| Formula | Symmetry | Case | Functional | Remark | Result | lab value |
|---|---|---|---|---|---|---|
| Ni4TiZrHfAs3P | No. 6 | - | PBEsol | - | volume 14.8 Å³/atom | - |
| InPbCsCl6 | No. 149 | -1.5% isotropic strain within the (0001) plane | HSE06 | - | volume 37.4 Å³/atom | - |
| FeRb2Se2 | No. 72 | - | PBEsol | - | bulk modulus 22 GPa | - |
| Co3WTa | No. 9 | - | PBEsol | - | energy of formation -0.10 eV/atom | - |
| ZnIn2GeO6 | R3 | -0.8% uniaxial strain along [0001] | HSE06 | - | volume 11.2 Å³/atom | - |
| zirconium germanate | No. 141 | - | rigid-ion Morse (force field) | - | volume 11.8 Å³/atom | ZrGeO4 (I41/a): volume 10.41 Å³/atom (diffraction) |
| InB3N2As2 | No. 25 | - | rev-vdW-DF2 | - | energy of formation 0.36 eV/atom | - |
| PtPdFeMg | No. 25 | - | r2SCAN | - | density 10.76 g/cm³; mean distance to the nearest neighbour 2.671 Å; lattice constant a 3.549 Å; lattice constant b 11.41 Å; lattice constant c 5.819 Å | - |
| Zr3TaSe8 | R-3m | - | rVV10 | without LO-TO splitting | top optical phonon 248 cm-1 | - |
| Fe5Co | No. 38 | under uniaxial strain of +2.4% in the [100] direction, other dimensions fixed | r2SCAN | - | net moment 2.43 μB/atom | - |
| CrSrO2 | No. 123 | - | optPBE-vdW | - | net moment 0.00 μB/atom | - |
| Co5IrWTa | No. 38 | - | HSE06 | - | density of states within about 0.2 eV of the Fermi level 0.378 states/eV per atom; shear modulus (Hill average) 163.1 GPa; Young's modulus (Hill average) 415.1 GPa; Poisson's ratio (Hill average) 0.272; longitudinal speed of sound in a polycrystal 5.930 km/s; transverse speed of sound in a polycrystal 3.317 km/s | - |
| RhV | No. 65 | - | r2SCAN | - | longest distance from V to its first shell of neighbours 2.794 Å | - |
| Cu6Sc2Ge | No. 12 | 9 GPa | r2SCAN | - | density of states within about 0.2 eV of the Fermi level 0.468 states/eV per atom | - |
| Pd5Hf3 | No. 123 | - | MS2 | - | volume 16.8 Å³/atom | - |
| ordered NaGaSe0.5Te1.5 | No. 42 | +2.4% isotropic strain within the (010) plane | LDA | doubtful: the gap is so narrow that the bands may be inverted | mean electron mass 0.24 m_e | - |
| GaZr3C | No. 221 | - | TPSS | - | energy of formation -0.63 eV/atom | - |
| PbGeSeO6 | No. 149 | cell parameters taken from PbGeTeO6 | DD-RSH-CAM | - | calculated smallest direct gap 4.005 eV | - |
| RbTe | Pbam | - | PBEsol | - | volume 37.9 Å³/atom | - |
| NiMg2CaSe4 | No. 69 | - | PBEsol | doubtful: it relaxed to a cell whose proportions differ from the given one's by over 8% | largest spin moment on one atom 0.784 μB | - |
| TlI-type tin monosulfide | - | -1% isotropic strain within the (010) plane | PBEsol | - | volume 22.7 Å³/atom | unstrained SnS (Pnma): volume 24.31 Å³/atom (diffraction) |
| TiNb2GeC4 | No. 156 | - | r2SCAN | - | energy of formation -0.01 eV/atom | - |
| Sc2N3 | No. 164 | cell parameters taken from U2N3 | LDA | without LO-TO splitting | top optical phonon 374 cm-1 | - |
| GaInS3 | No. 169 | under uniaxial strain of -1.5% in the [0001] direction | r2SCAN | - | volume 23.7 Å³/atom | - |
| ordered Si0.5Ge0.25Sn0.25 | No. 25 | - | PBEsol | - | volume 23.9 Å³/atom | - |
| Pb3Hg5S8 | P3m1 | - | r2SCAN | - | mean electron mass 0.12 m_e | - |
| Mn3CrRe2 | No. 166 | - | HSE12s | - | calculated band gap 0.00 eV | - |
| Al3YO6 | No. 148 | - | WC | - | mean electron mass 0.43 m_e | - |
| A15 RhV3 | - | - | SCAN | doubtful: it includes the strain energy of another functional's geometry | energy of formation -0.44 eV/atom | - |
| HgSn4SeTe4 | No. 107 | [110]–[001] shear strain: +1.5% | r2SCAN+rVV10 | - | density of states within about 0.2 eV of the Fermi level 0.258 states/eV per atom | - |
| Al3Co4Ti | No. 139 | - | PBEsol | - | energy of formation -0.63 eV/atom | - |
| Li6SrF8 | No. 148 | - | HSE06+BSE | - | binding energy of the lowest direct exciton 1.852 eV; energy of the lowest bright exciton 7.982 eV; refractive index at 589 nm with excitons 1.465 | - |